First-principles data

Within GGA-PBE, cubic Ba2BiTaO6 (Fm-3m) is found to have a calculated smallest direct gap of 2.651 eV. In experiments on Ba2BiTaO6 (R-3), the band gap is 3.2 eV (film, 40 nm, optical absorption).
Within DFT-LDA, zinc-blende AlP (No. 216) (remark: without LO-TO splitting) is found to have a highest zone-center phonon frequency of 444 cm⁻¹. In experiments on it, the zone-centre TO phonon is 439.4 cm⁻¹ (zincblende, single crystal).
AgInSSe (Cc) was studied in PET-OMat-S (machine-learned potential), where its lowest optical phonon at the zone centre (negative if imaginary) equals 32.59 cm⁻¹.
BaCaTi2O6 (No. 25) (+4.5% uniaxial strain along [010]) was studied in TPSS, where its calculated smallest direct gap equals 2.427 eV.
Within r²SCAN, TiMo3CN3 (P3m1) is found to have a volume of 10.0 Å³ per atom.
Cs2N2O3S3 (Pm) was studied in SCAN (remark: doubtful: it includes the strain energy of another functional's geometry), where its formation energy equals -0.55 eV per atom.
Within GGA-PBEsol, B2 AuZn (No. 221) (remark: without LO-TO splitting) is found to have a highest zone-center phonon frequency of 143 cm⁻¹.
alpha′-CoFe was studied in GGA-PBE, where its density of states within about 0.2 eV of the Fermi level equals 0.719 states/eV per atom, its mean Fermi velocity equals 3.432 10⁵ m/s, its spin polarisation near the Fermi level equals -61.56 %, its shear modulus (Hill average) equals 92.08 GPa, its Young's modulus (Hill average) equals 238.0 GPa and its elastic constant C11 equals 264.4 GPa.
Within DFT-LDA, Sn4C3Ge (No. 156) (-0.75% biaxial strain in the (11-20) plane) is found to have a density of states within about 0.2 eV of the Fermi level of 0.147 states/eV per atom, an energy relative to the unstrained cell of 1.249 meV/atom and a mean in-plane stress, positive in tension of -1.704 GPa.
Within DFT-LDA, CuAlSiSe4 (No. 39) is found to have a density of states within about 0.4 eV of the Fermi level of 0.202 states/eV per atom.
Within r²SCAN, a nanosheet of VSnSe4 (+1.6% biaxial strain in its plane) (remark: doubtful) is found to have a spin polarisation near the Fermi level of 60.72 % and a largest spin moment on one atom of 1.249 μB.
CdCl2 (No. 166) was studied in HSE06@PBE, where its calculated smallest direct gap equals 4.901 eV. Measurements on CdCl2 (R-3m) find a band gap of 6.4 eV (single crystal, near-normal-incidence reflectance).